Computed values

bronze-phase TiO2 was studied in SevenNet-l3i5 (machine-learned potential), where its mean atomic volume equals 12 A^3/atom. Experimentally, TiO2 (P42/mnm) has a volume of 10.40 Å³/atom (diffraction). Hf4Se3S5 (#8) was studied in PBE+D3(BJ), where its mean atomic volume equals 23 A^3/atom. Within PBEsol+D3(BJ), Bi4AsTe2Se2Br (#8) is found to have a mean atomic volume of 29 A^3/atom. Within MACE-MPA-0+D3(BJ) (machine-learned potential), CsICl2 (R-3m) is found to have a mean atomic volume of 36 A^3/atom. Experimentally, it has a volume of 35.27 Å³/atom (diffraction). Within PBE+D3(BJ), CaCdSn4Cu2O8 (#107) is found to have a mean atomic volume of 15 A^3/atom. Within PET-OMat-S (machine-learned potential), BiMnO3 (#161) is found to have a mean atomic volume of 13 A^3/atom. Within LDA, rutile-type SiO2 is found to have a mean atomic volume of 8 A^3/atom. In the lab, it shows a volume of 7.75 Å³/atom (diffraction). Within SevenNet-l3i5 (machine-learned potential), Al5GaPN5 (#8) is found to have a mean atomic volume of 12 A^3/atom. YScInN3 (Amm2) was studied in PBE, where its mean atomic volume equals 15 A^3/atom. Within SevenNet-0 (machine-learned potential), Mg3Zn2CdS3Se3 (P31m) is found to have a mean atomic volume of 24 A^3/atom. Within RPBE, RuSi2 (#225) is found to have a mean atomic volume of 15 A^3/atom. BiPO4 (Cmcm) was studied in SevenNet-0 (machine-learned potential), where its mean atomic volume equals 14 A^3/atom. Experimentally, BiPO4 (P21/m) has a volume of 13.44 Å³/atom (diffraction). Within PET-OMat-S (machine-learned potential), CoNi2Sn2S2 (#12) is found to have a mean atomic volume of 16 A^3/atom. CaCo2As2 (#139) was studied in PET-OMat-S (machine-learned potential), where its mean atomic volume equals 17 A^3/atom. NaMoO2 (R-3m) was studied in r²SCAN, where its mean atomic volume equals 10 A^3/atom. Within PET-OMat-S (machine-learned potential), wurtzite InN (P63mc) is found to have a mean atomic volume of 16 A^3/atom. As measured, it has a volume of 15.39 Å³/atom (diffraction). Within PBEsol, ZnSiO3 (#8) is found to have a mean atomic volume of 10 A^3/atom. As measured, ZnSiO3 (C2/c) has a volume of 11.05 Å³/atom (diffraction). Within r²SCAN, SnSi2Ge3N8 (#6) is found to have a mean atomic volume of 12 A^3/atom. HfFeSi (Pnma) was studied in PBEsol, where its mean atomic volume equals 14 A^3/atom. HfSiO4 (#216) was studied in MACE-MPA-0+D3(BJ) (machine-learned potential), where its mean atomic volume equals 23 A^3/atom. Experimentally, HfSiO4 (I41/amd) has a volume of 10.73 Å³/atom (diffraction). half-Heusler ScAuSn was studied in r²SCAN+rVV10, where its mean atomic volume equals 22 A^3/atom. As measured, ScAuSn (F-43m) has a volume of 22.04 Å³/atom (diffraction). CdO (#136) was studied in PBEsol, where its mean atomic volume equals 17 A^3/atom. In experiments on CdO (Fm-3m), the volume is 12.94 Å³/atom (diffraction). Within MACE-MPA-0 (machine-learned potential), YCd4SbO4 (#123) is found to have a mean atomic volume of 19 A^3/atom. SrHfBi6 (P4/mmm) was studied in PBEsol, where its mean atomic volume equals 29 A^3/atom. LiPSe2 (#9) was studied in r²SCAN, where its mean atomic volume equals 22 A^3/atom. BaMg2P2 (#164) was studied in PBE, where its mean atomic volume equals 25 A^3/atom. GeSiO4 (#31) was studied in SevenNet-l3i5+D3(BJ) (machine-learned potential), where its mean atomic volume equals 9 A^3/atom. NbTa2VSe8 (#2) was studied in PET-OMat-S (machine-learned potential) (remark: not the ground state), where its mean atomic volume equals 22 A^3/atom. La2Rh2Cd (P4/mbm) was studied in PBEsol, where its mean atomic volume equals 22 A^3/atom. Mg6SiGe2 (#71) was studied in PBE, where its mean atomic volume equals 22 A^3/atom. rhombohedral BaTiO3 (R3m) was studied in MACE-MPA-0 (machine-learned potential), where its mean atomic volume equals 13 A^3/atom. Experimentally, it has a volume of 12.84 Å³/atom (diffraction). Within MACE-MPA-0 (machine-learned potential), CsMn2P2 (#139) is found to have a mean atomic volume of 21 A^3/atom. In the lab, it shows a volume of 23.87 Å³/atom (diffraction).